Simulation summary

Compound; Symmetry; System; Method; Remark; Result; observed
IrCo5Ni4; P3m1, trigonal; under 7.5 GPa pressure; r2SCAN-L; -; total magnetic moment per atom 1.14 μB/atom; -
Li3NiO2; P4_2/mnm, tetragonal; -; HSE06; -; theoretical band gap 3.54 eV; -
ordered HgSe0.8Te0.2; P3m1, trigonal; under uniaxial strain of -1.5% in the [0001] direction; r2SCAN; -; theoretical band gap 0.00 eV; -
Ti4Mo3; C2/m, monoclinic; -; r2SCAN-L; doubtful: it includes the strain energy of another functional's geometry; E_f -0.10 eV atom⁻¹; -
Sn3S2Te4; P3m1; -; LAK; doubtful: it includes the strain energy of another functional's geometry; E_f -0.09 eV atom⁻¹; -
MoTlOCl4; C2, monoclinic; -; r2SCAN+rVV10; -; "orientationally averaged effective hole mass (harmonic average) 1.080 m₀; largest on-site spin moment 0.837 μB"; -
Ti2CoN2; I4/mmm, tetragonal; -; MACE-MPA-0 (machine-learned potential); -; "C44 100.7 GPa; Poisson's ratio (Hill) 0.282; aggregate compressional wave velocity V_P 8.196 km/s; S-wave velocity of the polycrystalline material 4.517 km/s; Θ_D (elastic) 693.8 K"; -
RbRh3O6; C2/m, monoclinic; -; PET-OMat-S (machine-learned potential); -; bulk modulus B_0 52 GPa; -
ordered Cu2CaSi0.5Ge0.5S4; Amm2, orthorhombic; -; PBEsol; -; E_f -0.84 eV atom⁻¹; -
Ni5Sn; Cmmm, orthorhombic; +1% biaxial strain parallel to (001); r2SCAN; -; "mean density of states in a window of roughly ±0.2 eV centred on E_F 1.385 states/eV per atom; total energy per atom referenced to zero strain 1.361 meV/atom; average in-plane normal stress (+ tensile, − compressive) 1.753 GPa"; -
Nb3Ru; Pm-3n; +1% uniaxial strain along [111], other dimensions held; HSE06; -; "mean density of states in a window of roughly ±0.2 eV centred on E_F 0.558 states/eV per atom; total energy per atom referenced to zero strain 1.516 meV/atom; uniaxial stress (tension positive) 2.899 GPa"; -
PdSiSe3; C2/m, monoclinic; under uniaxial strain of +2% in the [100] direction; r2SCAN+rVV10; -; "lattice parameter along the a axis 14.91 Å; length of lattice vector b 3.580 Å; lattice parameter c 9.421 Å; density 5.101 g/cm^3; ⟨d_NN⟩ 2.323 Å; smallest first-neighbour distance of silicon 2.286 Å"; -
TiC; P-6m2, hexagonal; -; HSE06; doubtful: the cell is unstable against strain in DFT; "C11 412.5 GPa; C12 96.62 GPa; C13 167.5 GPa; C33 485.9 GPa; C44 -108.9 GPa"; -
Fe7InN2; Fm-3m, cubic; +1.5% biaxial strain parallel to (001); PBEsol+DMFT; -; "largest long-lived d-shell local moment in the paramagnetic state 2.734 μB; largest instantaneous d-shell magnetic moment 2.898 μB"; -
Hf2NbSe2Te4; P3m1, trigonal; +4.5% (0001) biaxial strain, out-of-plane dimension fixed; HSE06+D3(BJ); -; theoretical band gap 0.00 eV; -
wurtzite MgS; -; -; PET-OMat-S (machine-learned potential); -; bulk modulus B_0 55 GPa; MgS (Fm-3m): bulk modulus = 78.9 GPa (powder, high-pressure equation of state)
BaScO6I; P312; -; PBEsol+SOC; -; theoretical lowest direct bandgap 2.424 eV; -
ZrPd; P4/nmm; -; PET-MAD-S 1.6 (machine-learned potential); without LO-TO splitting; highest optical phonon frequency at Γ 172 cm^-1; -
SnC9Si2; P-4m2, tetragonal; under uniaxial strain of +1.2% in the [110] direction; r2SCAN-L; -; mean density of states in a window of roughly ±0.4 eV centred on E_F 0.040 states/eV per atom; -
FeSn2; Fddd, orthorhombic; moments aligned ferromagnetically; r2SCAN; doubtful: it includes the strain energy of another functional's geometry; E_f 0.18 eV atom⁻¹; -
Hf2MoCo6Al3; P4/mmm, tetragonal; +3.6% biaxial strain parallel to (001); PBEsol; -; "mean density of states in a window of roughly ±0.4 eV centred on E_F 0.742 states/eV per atom; spin polarization near the Fermi level 1.41 %; largest on-site spin moment 1.089 μB; average in-plane normal stress (+ tensile, − compressive) 8.606 GPa"; -
PtCu3; P4/nmm, tetragonal; -; WC; -; mean density of states in a window of roughly ±0.2 eV centred on E_F 0.498 states/eV per atom; -
Rb3NiH6; Fm-3m, cubic; -; AM05; -; bulk modulus B_0 20 GPa; -
GeBi6Te10; R-3m, rhombohedral; -2.4% biaxial strain parallel to (0001); GFN1-xTB (tight binding); -; volume per atom 28.9 Å^3/atom; -
Ru5Co2Ni; R-3m, rhombohedral; -; PBEsol; -; E_f 0.38 eV atom⁻¹; -
monoclinic NiCo2Se4; C2/m; -; SevenNet-l3i5 (machine-learned potential); -; volume per atom 16.5 Å^3/atom; -
TiPdGe; Pnma, orthorhombic; +1% strain along [001], no Poisson relaxation; r2SCAN; -; "total energy per atom referenced to zero strain 1.293 meV/atom; uniaxial stress (tension positive) 2.846 GPa"; -
Pb3CdS2Se2; R3m; -0.75% biaxial strain in the (11-20) plane; r2SCAN+rVV10; -; orientationally averaged effective hole mass (harmonic average) 0.306 m₀; -
K3AsP2; C2/c, monoclinic; -; optPBE-vdW; -; average electron effective mass 1.84 m₀; -
NaCl-type GaTe; -; under uniaxial strain of +1% in the [110] direction; HSE06; -; theoretical band gap 0.00 eV; unstrained GaTe (monoclinic, C2/m): band gap = 1.8 eV (direct)
Fe; Fm-3m; +1% uniaxial strain along [111]; rMS-RPBEl; doubtful; "largest on-site spin moment 2.673 μB; total energy per atom referenced to zero strain -7.086 meV/atom; uniaxial stress (tension positive) 3.049 GPa"; unstrained Fe (γ (fcc)): ordered moment = 0.7 μB (for Fe, precipitates in fcc copper, 1.5-4.6 K, neutron diffraction)
WMnFeAl; F-43m; -; PBEsol+DMFT; -; theoretical band gap 0.00 eV; -